Computed values

Rh4Zn3Sn in P4/mmm; r²SCAN; volume 14.1 Å³ per atom
beta-Lu2Si2O7; r2SCANh; volume 12.5 Å³ per atom; vs experiment: volume = 12.51 Å³/atom (293 K, diffraction)
Ta3ZnN in Cmcm; r²SCAN; volume 14.1 Å³ per atom
GaCrO3 in R-3; r²SCAN; volume 9.7 Å³ per atom
Mg4HgS5 in R3m; HSE; volume 23.3 Å³ per atom
Zr3SiO8 in I-42m; r2SCAN+rVV10; volume 10.7 Å³ per atom
Tl3NbS4 in I-43m; r2SCAN+rVV10; volume 27.9 Å³ per atom
CaSc4O6 in Cmcm; r²SCAN; volume 11.6 Å³ per atom